First-principles data

Q: What does r2SCAN, at 300 K with vibrations give for hafnium germanate (space group I4₁/a, No. 88)?
A: The mean atomic volume at T = 300 K (r²SCAN, lattice vibrations included) is 10.42 A^3/atom.
In experiments on HfGeO4 (I41/a), the volume is 10.34 Å³/atom (diffraction).